DFT results

[DFT (PBEsol)] Ta₃Mn₂ (space group R3̄m) (remark: without LO-TO splitting): highest zone-center phonon frequency = 255 cm-1
[DFT (r2SCAN)] InAlTe₂ (space group I4/mcm) (remark: without LO-TO splitting): highest zone-center phonon frequency = 344 cm-1
[DFT (r2SCAN)] Ca6AgAuGa4 (space group I4/mmm) (remark: without LO-TO splitting): highest zone-center phonon frequency = 213 cm-1
[DFT (r2SCAN)] HfSn₃O₈ (space group C2/m) (remark: without LO-TO splitting): highest zone-center phonon frequency = 775 cm-1
[GFN1-xTB (tight binding)] In₃BP₃As (space group R3m) (remark: without LO-TO splitting): highest zone-center phonon frequency = 644 cm-1
[Stillinger-Weber (force field)] Hg₂Zn₃S₂Te₃ (space group R3m) (remark: without LO-TO splitting): highest zone-center phonon frequency = 402 cm-1
[vdW-DF2] PtAg₃ (space group Pm3̄m), at p = 8 GPa (remark: without LO-TO splitting): highest zone-center phonon frequency = 184 cm-1
[DFT (r2SCAN)] InAlO₃ (space group R3m), at p = 6 GPa (remark: without LO-TO splitting): highest zone-center phonon frequency = 697 cm-1
[PET-OMat-S (machine-learned potential)] YLu₃S₈ (space group P1) (remark: without LO-TO splitting): highest zone-center phonon frequency = 489 cm-1
[hybrid DFT (HSE06)] W₂CuNi (space group P4/mmm) (remark: without LO-TO splitting): highest zone-center phonon frequency = 247 cm-1
[PET-OMat-S (machine-learned potential)] Ga2Al2AsSb3 (space group P3m1) (remark: without LO-TO splitting): highest zone-center phonon frequency = 320 cm-1
[DFT (r2SCAN)] BaPb2F6 (space group Immm) (remark: without LO-TO splitting): highest zone-center phonon frequency = 315 cm-1
[hybrid DFT (HSE06)] MgTiGa₂ (space group P4/mmm), uniaxially strained by -0.8% along [001] (remark: without LO-TO splitting): highest zone-center phonon frequency = 328 cm-1
[PET-MAD-S 1.6 (machine-learned potential)] Ga5N2Sb3 (space group R3m) (remark: without LO-TO splitting): highest zone-center phonon frequency = 631 cm-1
[SevenNet-0 (machine-learned potential)] Fe₇Pt (space group Im3̄m), cell parameters taken from Fe₇Ni (remark: without LO-TO splitting): highest zone-center phonon frequency = 278 cm-1
[DFT (PBEsol)] barium calcium tungstate (space group C2/m), uniaxially strained by +1% along [001] (remark: without LO-TO splitting): highest zone-center phonon frequency = 809 cm-1; vs lab value: unstrained Ba2CaWO6 (I4/m): highest zone-centre phonon 834 cm⁻¹ (powder, Raman)
[DFT (r2SCAN)] silver nitrate (space group R3̄c) (remark: without LO-TO splitting): highest zone-center phonon frequency = 1325 cm-1
[BEEF-vdW] MgLuNO (space group Pmc2₁), cell parameters taken from MgLaNO (remark: without LO-TO splitting): highest zone-center phonon frequency = 493 cm-1
[PET-MAD-S 1.6 (machine-learned potential)] ScPd2Zn3 (space group P6/mmm) (remark: without LO-TO splitting): highest zone-center phonon frequency = 287 cm-1
[DFT (r2SCAN)] Co₄Si (space group I4/m), uniaxially strained by -1.5% along [001] (remark: without LO-TO splitting): highest zone-center phonon frequency = 325 cm-1
[DFT (r2SCAN)] lead telluride (space group P6₃/mmc), uniaxially strained by +1.6% along [112̄0] (remark: without LO-TO splitting): highest zone-center phonon frequency = 107 cm-1; vs lab value: unstrained PbTe (Fm-3m): highest zone-centre phonon 31.69 cm⁻¹ (300 K, zone-centre TO phonon)
[PET-OMat-S (machine-learned potential)] Mg₃Y₆Cu₂Ni (space group Cmmm), under biaxial strain of +1% in the (010) plane (remark: without LO-TO splitting): highest zone-center phonon frequency = 225 cm-1
[MACE-MPA-0 (machine-learned potential)] Y₂PSb (space group P4/mmm) (remark: without LO-TO splitting): highest zone-center phonon frequency = 208 cm-1
[PET-OMat-S (machine-learned potential)] Lu₂Zn₂Al₄SiGe (space group Amm2) (remark: without LO-TO splitting): highest zone-center phonon frequency = 365 cm-1